Computed values

PBE run on Mo3C2P in R32, biaxially strained by +1% in the (0001) plane finished: lattice constant a = 5.332 Å, lattice constant c = 8.793 Å, density = 7.891 g/cm³, mean distance to the nearest neighbour = 2.251 Å, shortest distance from P to its first shell of neighbours = 2.345 Å, longest distance from P to its first shell of neighbours = 2.345 Å
PBEsol run on LiZn in P4/mmm finished: formation energy = -0.11 eV per atom
PBE run on Al2InGaO6 in P-6m2 finished: lowest optical phonon at the zone centre (negative if imaginary) = -195.4 cm⁻¹
PBE+U run on K2CoTe2O6 in C2/m finished: largest spin moment on one atom = 2.740 μB
HSE06 run on RuFe3N in C2 finished: largest spin moment on one atom = 3.048 μB
HSE06@PBE run on cubic perovskite LAO, biaxially strained by +0.75% in the (001) plane finished: calculated band gap = 5.02 eV [experimental value: unstrained LaAlO3 (R-3c): band gap = 5.6 eV (single crystal, optical measurement)]
HSE06 run on chalcopyrite CuInSe2 in I-42d finished: calculated smallest direct gap = 0.651 eV [experimental value: band gap = 1.05 eV (chalcopyrite)]
PET-OMat-S (machine-learned potential) run on HfTaCSi in R3m finished: lowest optical phonon at the zone centre (negative if imaginary) = 112.7 cm⁻¹